Computed values

crystal	space group	system	functional	remark	maximum zone-center phonon frequency (no LO-TO splitting) [cm^-1]	lab value
rhombohedral GeSi₃	R3m	ε_biax = -2% in the (0001) plane	r²SCAN	without LO-TO splitting	520	Si0.75Ge0.25 (diamond-type random alloy, Fd-3m): highest zone-centre phonon 502 cm⁻¹ (film, 300 K, Raman scattering)
tetragonal MgZn₃O₄	I-42m	ε_biax = +1.5% in the (100) plane	PET-OMat-S+D3(BJ) (machine-learned potential)	without LO-TO splitting	534	-
CdZnSeTe	P3m1	-	GGA-PBEsol	without LO-TO splitting	206	-
orthorhombic FeSbAs	Pmn2₁	ε_biax = +1% in the (001) plane	LDA	without LO-TO splitting	312	-